{"formula": "alpha-quartz silica", "case": "(0001) plane strained biaxially by -1.5%", "xc": "DFT-PBEsol", "remark": "without LO-TO splitting", "top optical phonon [cm⁻¹]": 1137, "lab value": "unstrained SiO2 (P3221): highest zone-centre phonon 1157 cm⁻¹ (1.5 K, infrared reflectivity fit)"}
{"formula": "BiLa4Sb3", "sg": "Pm-3m", "case": "uniaxial strain ε = -1.5% along [001]", "xc": "DFT-PBE", "energy relative to the unstrained cell [meV/atom]": 3.000, "uniaxial stress, positive in tension [GPa]": -1.800}
{"formula": "BiAgNCl", "sg": "R3m", "xc": "rev-vdW-DF2", "volume [Å³ per atom]": 19.5}
{"formula": "wurtzite ZnS", "sg": "P63mc", "case": "started as wurtzite", "xc": "PET-OMAD-S (machine-learned potential)", "energy of formation [eV per atom]": -0.83, "lab value": "ZnS (phase not stated): formation enthalpy -206 kJ/mol (298 K)"}
{"formula": "Ga4PAs3", "sg": "P3m1", "xc": "PW91", "mean electron mass [electron masses]": 0.03, "lab value": "GaP0.25As0.75 (alloy, F-43m): electron mass 0.15 m_e (5.7e+18 carriers per cm³, 300 K, n-type, reflectivity and Faraday rotation)"}
{"formula": "wurtzite indium antimonide", "xc": "PBE0", "remark": "doubtful: the run may have ended in a false, metastable or unconverged electronic or spin state", "calculated band gap [eV]": 0.36, "lab value": "InSb (zincblende, F-43m): band gap 0.17 eV (300 K)"}
{"formula": "MoWN2", "sg": "P6_3/mmc", "xc": "DFT-r2SCAN", "energy of formation [eV per atom]": -0.38}
{"formula": "GeBr4", "sg": "P21/c", "case": "+4.5% biaxial strain in the (001) plane, other dimensions held", "xc": "HSE06@PBE", "calculated band gap [eV]": 4.20}